DFT results

At the r²SCAN level, Ba3Ti2SnO9 (space group Cmmm, no. 65) shows a unit cell dimension a of 5.714 Å, a length of lattice vector b of 17.14 Å, a lattice constant c of 4.053 Å, a calculated density of 6.446 g/cm^3, a mean nearest-neighbour distance of 2.157 Å and a shortest bond length from O to its first coordination sphere of 1.969 Å.

Experimentally, SiO2 (P6422) has a = 5.038, c = 5.46 Å (high-quartz) and a density of 2.53 g/cm³ (β-quartz). At the r²SCAN level, SiO2 (space group P6422, no. 181) shows a unit cell dimension a of 5.059 Å, a lattice constant c of 5.541 Å, a calculated density of 2.437 g/cm^3, a mean nearest-neighbour distance of 1.608 Å, a shortest bond length from O to its first coordination sphere of 1.608 Å and a maximum first-shell O–neighbour separation r_max of 1.608 Å.

As measured, AgCrSe2 (layered R3m, ordered Ag) has a = 3.684, c = 21.238 Å (powder, 300 K, hexagonal setting, X-ray diffraction). According to PBEsol, AgCrSe2 (space group R3m, no. 160) (FM) has a unit cell dimension a of 3.683 Å, a lattice constant c of 20.68 Å, a calculated density of 6.518 g/cm^3 and a mean nearest-neighbour distance of 2.506 Å.

According to PBE, TiGeSi (space group F222) (+3% uniaxial strain along [001]) has a unit cell dimension a of 4.897 Å, a length of lattice vector b of 8.457 Å, a lattice constant c of 8.961 Å, a calculated density of 5.319 g/cm^3, a mean nearest-neighbour distance of 2.643 Å and a shortest bond length from Si to its first coordination sphere of 2.638 Å.

At the PBEsol level, PdNi3 (space group Cmmm, no. 65) shows a unit cell dimension a of 5.069 Å, a length of lattice vector b of 7.099 Å, a lattice constant c of 2.572 Å, a calculated density of 10.14 g/cm^3, a mean nearest-neighbour distance of 2.532 Å and a shortest bond length from Pd to its first coordination sphere of 2.532 Å.

At the PBE level, ReCoP (space group Pnma, no. 62) shows a unit cell dimension a of 5.626 Å, a length of lattice vector b of 3.794 Å, a lattice constant c of 6.709 Å, a calculated density of 12.81 g/cm^3, a mean nearest-neighbour distance of 2.221 Å and a shortest bond length from P to its first coordination sphere of 2.163 Å.

According to PBE+U, Ba2Y2Mn4O11 (space group Cmmm, no. 65) has a unit cell dimension a of 8.155 Å, a length of lattice vector b of 15.48 Å and a lattice constant c of 3.838 Å.

At the PBE level, KScHf2O6 (space group Amm2) (at 10 GPa) shows a unit cell dimension a of 8.083 Å, a length of lattice vector b of 5.599 Å, a lattice constant c of 5.802 Å, a calculated density of 6.793 g/cm^3, a mean nearest-neighbour distance of 2.072 Å and a shortest bond length from K to its first coordination sphere of 2.800 Å.